DFT results

DFT (LDA) predicts that a Te substitutional on I in SbSeI (Pnma) (1 in 8) (remark: doubtful) has a net μ_spin per cell of 0.470 Bohr magnetons and a maximum local spin moment of 0.108 Bohr magnetons.

DFT-PBEsol predicts that In2PAs (P3m1) has a unit cell dimension a of 4.212 Å and a c-axis length of 20.78 Å.

vdW-DF-cx gives NiPt (P-6m2) a net magnetization of 0.5 μB/atom. When NiPt (disordered, Fm-3m) is measured, the saturation moment per atom is 0.25 μB (disordered, vibrating sample magnetometer).

DFT-r2SCAN predicts that a neutral C interstitial in A15 Ta3Ge (Pm-3n) (32-atom cell) has a maximum atomic displacement in the host lattice of 0.525 Å.

DFT-PBEsol gives the (110) surface of Sc3InAlN5 (I4mm) (6.7 Å film) a valence band maximum below the vacuum level of 3.9 eV.

RPBE predicts that the (010) surface of LiBC5 (Amm2) (3.8 Å film) has a work function of 5.6 eV.

DFT-PBEsol gives Zr2CN(1 0 0) surface (P4/nmm) (8.2 Å film) a density of states within about 0.2 eV of the Fermi energy of 0.348 states/eV per atom.

PBEsol+D3(BJ) gives fcc Sr a density of states within about 0.4 eV of the Fermi energy of 1.227 states/eV per atom.

DFT-HSE06 predicts that a 2D form of Al3BN4 has a valence band maximum below the vacuum level of 6.1 eV.

DFT-r2SCAN gives Tl3AsSe3 (R3m) a unit cell dimension a of 10.07 Å and a c-axis length of 7.201 Å. In the lab, it shows a = 9.87, c = 7.094 Å (single crystal, single-crystal X-ray diffraction).

PBE0@PBE gives wurtzite GaN(10-10) surface (P6_3mc) (5.6 Å film) a valence band maximum below the vacuum level of 6.9 eV. Experimentally, GaN (P63mc) has an ionisation energy of 7.5 eV (p-type; sum of electron affinity and band gap).

PET-OMat-S (machine-learned potential) gives Fe4Ni (I4/m) an elastic constant C44 of 104.1 GPa, an isotropic Poisson ratio (VRH) of 0.325, a polycrystalline longitudinal sound velocity of 5.469 km/s, a S-wave velocity of the polycrystalline material of 2.787 km/s and a θD^el of 411.1 K.